First-principles data

Compound  Space group  System  Method  Cell volume per atom [Å^3/atom]  measured
Zn₂MgO₃  P3m1, No. 156  -  MACE-MPA-0 (machine-learned potential)  12  -
K₃SbS₄  I4̄3m, No. 217  -  DFT (PBE)  30  K3SbS4 (Cmc21): volume = 29.12 Å³/atom (diffraction)
ordered In₀.₂₅Ga₀.₂₅Al₀.₅N  I4̄2m, No. 121  -  DFT (PBE)  12  -
CuPt-ordered In₀.₅Ga₀.₅Sb  -  -  PET-OMat-S (machine-learned potential)  33  -
LiAg2Al  P4/mmm  -  MACE-MPA-0 (machine-learned potential)  16  LiAg2Al (Fm-3m): volume = 15.74 Å³/atom (diffraction)
Sn₂AgCo₅  Amm2, No. 38  at 5 GPa  DFT (PBEsol)  13  -
NiNa₂As₂  Cmcm, No. 63  -  DFT (LDA)  19  -
NaSbVO4  P4322  -  PBE+U  13  -
LuNi4Sn  F-43m  +0.5% biaxial strain in the (001) plane  CHGNet 0.3.0 (machine-learned potential)  14  unstrained LuNi4Sn (F-43m): volume = 14.18 Å³/atom (diffraction)
AgCu6In5  P3m1  at 8 GPa  DFT (r2SCAN)  16  -
Sn₃PbSr₂O₉  P4/mmm, No. 123  at 4 GPa  DFT (PBE)  14  -
CdZn3Se2Te2  Pm  at 1 GPa  MACE-MPA-0+D3(BJ) (machine-learned potential)  26  -